Simulation summary

ScTaGa2As2 [F222] / DFT-PBEsol / V/N: 16.6 Å³/atom
CoGe [P63/mmc] / DFT-PBEsol / V/N: 15.9 Å³/atom
zinc-blende SiGe / DFT-PBEsol / V/N: 21.5 Å³/atom
orthorhombic PtSi, +3% axial strain in the [001] direction / PET-OMat-S (machine-learned potential) / V/N: 15.5 Å³/atom [measured: unstrained PtSi (Pnma): volume = 14.95 Å³/atom (diffraction)]
PtAu [Imma] / DFT-PBEsol / V/N: 16.0 Å³/atom
Al₂AsSb [Cm], (100) in-plane biaxial strain of -1.6% / DFT-PBEsol / V/N: 25.4 Å³/atom
K3Sb2Cl9 [P321], -3% biaxial strain in the (0001) plane / MACE-MPA-0 (machine-learned potential) / V/N: 33.2 Å³/atom
Ba₂SnPbO₆ [P4/mmm], under an applied pressure of 4 GPa / DFT-r2SCAN / V/N: 14.6 Å³/atom